Calculated properties

trigonal Ga₆NP₄As (P3m1) by SevenNet-l3i5 (machine-learned potential) → enthalpy of formation -0.29 eV atom⁻¹
triclinic C₈H₉NS (P-1) by r2SCAN+rVV10 (remark: doubtful: it includes the strain energy of another functional's geometry) → enthalpy of formation -0.08 eV atom⁻¹
AlPSnS (P3m1) by PET-OMAD-S+D3(BJ) (machine-learned potential) → enthalpy of formation -0.40 eV atom⁻¹
Al2TeSe4 (C2/m) by SCAN (remark: doubtful: it includes the strain energy of another functional's geometry) → enthalpy of formation -0.71 eV atom⁻¹
orthorhombic Ru₄SiGe (Pmc2₁) by hybrid DFT (HSE06) → enthalpy of formation -0.35 eV atom⁻¹
monoclinic ZnAg₂SiSTe₃ (Cm) by PET-MAD-S 1.6 (machine-learned potential) → enthalpy of formation -0.29 eV atom⁻¹
tetragonal NiCa₂O₃Br (P4/nmm) by rVV10 → enthalpy of formation -2.22 eV atom⁻¹
tetragonal SrTe₃ (P-42₁m) by DFT (r2SCAN) → enthalpy of formation -0.93 eV atom⁻¹
tetragonal NiCoFe₂ (I4/mmm) by RPA@PBEsol (remark: doubtful: it includes the strain energy of another functional's geometry) → enthalpy of formation -0.01 eV atom⁻¹
tetragonal ZnCuAgGeTe₄ (I-4) by DFT (LDA) (remark: doubtful: it includes the strain energy of another functional's geometry) → enthalpy of formation 0.01 eV atom⁻¹
tetragonal AlCoIrMn (P4/nmm) by DFT (PBEsol) → enthalpy of formation -0.40 eV atom⁻¹
monoclinic AuAg₂K₃As₂ (P2/c) by DFT (PBEsol) → enthalpy of formation -0.38 eV atom⁻¹
monoclinic C₄H₈N₂Se₄ (C2/m) by optPBE-vdW → enthalpy of formation 0.09 eV atom⁻¹
trigonal Sn₂HfS₆ (P-31m) by hybrid DFT (HSE06) (remark: doubtful: it includes the strain energy of another functional's geometry) → enthalpy of formation -0.79 eV atom⁻¹
monoclinic SnTi₂ZrSe₈ (P2) by rev-vdW-DF2 → enthalpy of formation -0.95 eV atom⁻¹
orthorhombic BaTeBr (Immm) by DFT (LDA) (remark: doubtful: it includes the strain energy of another functional's geometry) → enthalpy of formation -1.83 eV atom⁻¹
orthorhombic CoLaSi₂ (Cmcm) by PET-OMat-S (machine-learned potential) → enthalpy of formation -0.73 eV atom⁻¹
orthorhombic SnCdCu₂Te₄ (Pmm2) by hybrid DFT (HSE06) (remark: doubtful: it includes the strain energy of another functional's geometry) → enthalpy of formation -0.30 eV atom⁻¹
Sr3Zn2P4 (C2/m) by SOGGA → enthalpy of formation -0.84 eV atom⁻¹
CoNi5Ir (I4mm) by DFT (r2SCAN) → enthalpy of formation 0.05 eV atom⁻¹
rhombohedral GaYCO (R-3m) by RPA@r2SCAN → enthalpy of formation -1.59 eV atom⁻¹
cubic AlLaO₃ (Pm-3m) by SevenNet-l3i5 (machine-learned potential) → enthalpy of formation -3.31 eV atom⁻¹; vs experimental value: AlLaO3 (perovskite, R-3c): formation enthalpy = -1801.6 kJ/mol (298 K)
monoclinic RhAgSi₂ (P2₁/m) by r2SCAN-L (remark: doubtful: it includes the strain energy of another functional's geometry) → enthalpy of formation -0.15 eV atom⁻¹
Zr4IrRhCo2 (Amm2) by DFT (r2SCAN) → enthalpy of formation -0.56 eV atom⁻¹
rhombohedral CrTi₃Zr₂ (R-3m) by PET-OMat-S (machine-learned potential) → enthalpy of formation 0.08 eV atom⁻¹
Sr4MgZn3 (I4/mmm) by AM05 (remark: doubtful: it includes the strain energy of another functional's geometry) → enthalpy of formation -0.01 eV atom⁻¹
hexagonal MoTe₂ by rev-vdW-DF2 → enthalpy of formation -0.25 eV atom⁻¹; vs experimental value: MoTe2 (P21/m): formation enthalpy = -84 kJ/mol (powder, 298.15 K, quoted from O'Hare and Hope)
rhombohedral Nb₃Al₄C₆ (R-3m) by DFT (PBEsol) → enthalpy of formation -0.30 eV atom⁻¹
triclinic SnZn₂Ag₄SiO₈ (P1) by DFT (r2SCAN) → enthalpy of formation -1.33 eV atom⁻¹
Pt2Ni3IrAl6 (Amm2) by DFT (PBEsol) → enthalpy of formation -0.78 eV atom⁻¹
NbSn2S3Te2Se (Cm) by rVV10 → enthalpy of formation -0.34 eV atom⁻¹
tetragonal In₃Ag₄MgCa₂ (P-4m2) by DFT (PBEsol) → enthalpy of formation -0.25 eV atom⁻¹